compound  symmetry  lab value  method  remark  result
Tb2Co2Al  Immm  ordered moment 8.86 μB (for Tb, give or take 0.15, at 2 K, by neutron diffraction, on a polycrystal)  r²SCAN  4f moments left out  largest atomic magnetic moment 1.19 μB; μ_0M_s 0.00 T; absolute value of the spin polarization at EF 0.00 %; energy of the lowest non-ferromagnetic order relative to the ferromagnetic state -11 meV per magnetic atom
orthorhombic ZrFeCo(112) slab  No. 74  -  r²SCAN  -  surface energy σ 2.39 J/m^2